Calculated properties

rev-vdW-DF2 gives tetragonal ordered HgSe₀.₅S₀.₅ [P-4m2, no. 115] an elastic constant C44 of 15.39 GPa, a Poisson's ratio (Hill average) of 0.393, a longitudinal speed of sound in a polycrystal of 2.926 km/s, a transverse speed of sound in a polycrystal of 1.227 km/s and an elastic Debye temperature of 134.9 K.

PET-MAD-S 1.6 (machine-learned potential) gives tetragonal K₂AgF₄ [I4/mmm, no. 139] an elastic constant C44 of 15.01 GPa, a Poisson's ratio (Hill average) of 0.344, a longitudinal speed of sound in a polycrystal of 4.302 km/s, a transverse speed of sound in a polycrystal of 2.099 km/s and an elastic Debye temperature of 270.4 K.

MACE-MPA-0 (machine-learned potential) predicts that tetragonal Pt₂CuIn [P4/mmm, no. 123] has an elastic constant C44 of 68.84 GPa, a Poisson's ratio (Hill average) of 0.338, a longitudinal speed of sound in a polycrystal of 4.021 km/s, a transverse speed of sound in a polycrystal of 1.991 km/s and an elastic Debye temperature of 264.9 K.

PET-MAD-S 1.6 (machine-learned potential) gives tetragonal ordered Cd₀.₅Zn₀.₅S [P-4m2, no. 115] an elastic constant C44 of 31.95 GPa, a Poisson's ratio (Hill average) of 0.348, a longitudinal speed of sound in a polycrystal of 4.644 km/s, a transverse speed of sound in a polycrystal of 2.244 km/s and an elastic Debye temperature of 266.8 K.

Measurements on unstrained HfN (B1, Fm-3m) find a Debye temperature of 421 K (calorimetric, computed per mole of metal atoms, not per mole of all atoms, low-temperature specific heat). Measurements on unstrained HfN (Fm-3m) find a Poisson's ratio of 0.28 (sound velocity). Measurements on unstrained HfN (rock salt, Fm-3m) find a C44 of 150 GPa. PW91 gives rock-salt HfN (lattice fixed to that of ScN) an elastic constant C44 of 119.2 GPa, a Poisson's ratio (Hill average) of 0.263, a longitudinal speed of sound in a polycrystal of 6.057 km/s, a transverse speed of sound in a polycrystal of 3.433 km/s and an elastic Debye temperature of 503.5 K.

Experimentally, MgO (phase not stated) has a Poisson's ratio of 0.18 (zero pressure). Experimentally, unstrained MgO (Fm-3m) has a Debye temperature of 946 K (calorimetric, low-temperature limit). Experimentally, unstrained MgO (periclase, Fm-3m) has a longitudinal speed of sound of 9.661 km/s (polycrystal, 298 K, ultrasonic interferometry) and a transverse speed of sound of 6.041 km/s (single crystal, 298 K, isotropic average from single-crystal data). PET-OMat-S (machine-learned potential) predicts that wurtzite MgO [P6₃mc, no. 186] (lattice fixed to that of ZnO) has an elastic constant C44 of 54.31 GPa, a Poisson's ratio (Hill average) of 0.280, a longitudinal speed of sound in a polycrystal of 8.179 km/s, a transverse speed of sound in a polycrystal of 4.522 km/s and an elastic Debye temperature of 647.9 K.

SevenNet-l3i5 (machine-learned potential) gives hexagonal ZrWN₂ [P-6, no. 174] an elastic constant C44 of 73.06 GPa and a Poisson's ratio (Hill average) of 0.420.

MACE-MPA-0 (machine-learned potential) predicts that trigonal TaVMo [P3m1, no. 156] has an elastic constant C44 of 95.25 GPa, a Poisson's ratio (Hill average) of 0.383, a longitudinal speed of sound in a polycrystal of 5.319 km/s, a transverse speed of sound in a polycrystal of 2.319 km/s and an elastic Debye temperature of 310.4 K.